r2SCAN+U predicts that LaV₃O₆ in P4₂/n has an atomic volume of 11 A^3/atom.
r2SCAN+rVV10 gives germanous oxide in Pmn2₁ (no spin) an atomic volume of 15 A^3/atom.
r2SCAN+rVV10 gives RbPbCl3 in R3m an atomic volume of 36 A^3/atom.
r2SCAN+rVV10 gives MgSn₂P₂ in P3̄m1 an atomic volume of 22 A^3/atom.
DFT (r2SCAN) predicts that diiron triselenide in Imm2 has an atomic volume of 24 A^3/atom.
In experiments on Ba2TiGe2O8 (Cmm2), the volume is 15.61 Å³/atom (diffraction). DFT (r2SCAN) predicts that fresnoite-type barium titanium germanate in P4bm has an atomic volume of 16 A^3/atom.
DFT (r2SCAN) gives W₃Sn₂ in P3̄m1 an atomic volume of 23 A^3/atom.
DFT (r2SCAN) predicts that YAuO₂ in R3̄m has an atomic volume of 16 A^3/atom.
Experimentally, Li2BeF4 (R-3) has a volume of 10.82 Å³/atom (diffraction). r2SCAN+rVV10 gives dilithium tetrafluoroberyllate in Fd3̄m an atomic volume of 8 A^3/atom.
When PbCu2O2 (C2/c) is measured, the volume is 15.08 Å³/atom (diffraction). DFT (r2SCAN) predicts that PbCu₂O₂ in C2/c has an atomic volume of 15 A^3/atom.
DFT (r2SCAN) predicts that ZnTi₂GeS₆ in I4₁/amd has an atomic volume of 20 A^3/atom.
r2SCAN+U+rVV10 predicts that V2MoO7 in P21/c has an atomic volume of 11 A^3/atom.